ScSb3Se3Te3 (R3m) was studied in PET-OMat-S+D3(BJ) (machine-learned potential), where its lowest q = 0 optical phonon frequency ν_opt (minus sign if imaginary) equals 22.41 cm-1.
Within EAM (force field), B2 NiAl (Pm-3m) (-2% uniaxial strain along [111]) is found to have a lowest q = 0 optical phonon frequency ν_opt (minus sign if imaginary) of 269.1 cm-1.
Nb2VCN2 (P3m1) was studied in PET-OMAD-S (machine-learned potential), where its lowest q = 0 optical phonon frequency ν_opt (minus sign if imaginary) equals 103.4 cm-1.
Within SevenNet-l3i5 (machine-learned potential), Nb4LiO5F (P4/mmm) is found to have a lowest q = 0 optical phonon frequency ν_opt (minus sign if imaginary) of -187.7 cm-1.
BiTi2LaO6 (Cm) was studied in SevenNet-l3i5 (machine-learned potential), where its lowest q = 0 optical phonon frequency ν_opt (minus sign if imaginary) equals -31.37 cm-1.
Within PBE, 3R-AlCuO2 (-2.4% isotropic strain within the (0001) plane) is found to have a lowest q = 0 optical phonon frequency ν_opt (minus sign if imaginary) of 146.5 cm-1, a relative permittivity εr (electronic contribution, averaged over directions) of 5.675, a directionally averaged long-wavelength refractive index of 2.382 and an optical anisotropy Δn (ne − no) of -0.325. In experiments on unstrained AlCuO2 (R-3m), the electronic permittivity is 5.1 (single crystal, in the basal plane, fit to refractive-index dispersion from interference fringes).
Within r2SCAN, 4H-Ge (P63/mmc) (+1.8% shear deformation between [1-100] and [11-20]) is found to have a lowest q = 0 optical phonon frequency ν_opt (minus sign if imaginary) of 51.62 cm-1.
Within AM05, Na2Mg3Te4 (P-43m) is found to have a lowest q = 0 optical phonon frequency ν_opt (minus sign if imaginary) of 52.67 cm-1.
AuPtFe6 (P4/mmm) was studied in MACE-MPA-0 (machine-learned potential), where its lowest q = 0 optical phonon frequency ν_opt (minus sign if imaginary) equals 81.42 cm-1.
Within PBEsol, HfNbO4 (P-4m2) is found to have a lowest q = 0 optical phonon frequency ν_opt (minus sign if imaginary) of 60.23 cm-1.
MgH2SO5 (C2/c) was studied in PBEsol, where its lowest q = 0 optical phonon frequency ν_opt (minus sign if imaginary) equals 73.53 cm-1.
ordered AlAs0.5Sb0.5 (R3m) (+0.8% isotropic strain within the (10-10) plane) was studied in PBEsol, where its lowest q = 0 optical phonon frequency ν_opt (minus sign if imaginary) equals 57.12 cm-1.
Within PBEsol, B2 AlRu (Pm-3m) (uniaxial strain ε = +0.8% along [001]) is found to have a lowest q = 0 optical phonon frequency ν_opt (minus sign if imaginary) of 320.3 cm-1.
GaP (R-3m) (+1.2% isotropic strain within the (0001) plane) was studied in PBEsol, where its lowest q = 0 optical phonon frequency ν_opt (minus sign if imaginary) equals 69.33 cm-1.
Within MACE-MPA-0 (machine-learned potential), PtCo (Imm2) is found to have a lowest q = 0 optical phonon frequency ν_opt (minus sign if imaginary) of 84.48 cm-1.
Au2Ni5 (C2/m) was studied in EAM (force field), where its lowest q = 0 optical phonon frequency ν_opt (minus sign if imaginary) equals 72.48 cm-1.
Within rigid-ion Morse (force field), ordered Sn0.5Si0.5O2 (R-3m) is found to have a lowest q = 0 optical phonon frequency ν_opt (minus sign if imaginary) of 13.39 cm-1.
SrBiO2I (Cmcm) (-1% biaxial strain in the (010) plane) was studied in PBEsol, where its lowest q = 0 optical phonon frequency ν_opt (minus sign if imaginary) equals 56.71 cm-1, its relative permittivity εr (electronic contribution, averaged over directions) equals 5.074 and its directionally averaged long-wavelength refractive index equals 2.252.
Mg3SSeTe (P3m1) was studied in SevenNet-0 (machine-learned potential), where its lowest q = 0 optical phonon frequency ν_opt (minus sign if imaginary) equals 47.99 cm-1.
Within PET-OMat-S (machine-learned potential), SnHfO4 (Cmmm) (uniaxial strain ε = +1% along [001]) is found to have a lowest q = 0 optical phonon frequency ν_opt (minus sign if imaginary) of 89.15 cm-1.
Within SevenNet-l3i5 (machine-learned potential), Sr2HfPbO6 (Fm-3m) is found to have a lowest q = 0 optical phonon frequency ν_opt (minus sign if imaginary) of -173.6 cm-1.
Within LDA, a two-dimensional structure of HfSSe (biaxial strain ε∥ = +1.5%) is found to have a lowest q = 0 optical phonon frequency ν_opt (minus sign if imaginary) of 108.6 cm-1.
A sheet of Bi2Se3 was studied in PBE, where its lowest q = 0 optical phonon frequency ν_opt (minus sign if imaginary) equals 37.32 cm-1.
Within MACE-MPA-0+D3(BJ) (machine-learned potential), BaCaCu4O4 (I-4m2) is found to have a lowest q = 0 optical phonon frequency ν_opt (minus sign if imaginary) of -135.5 cm-1.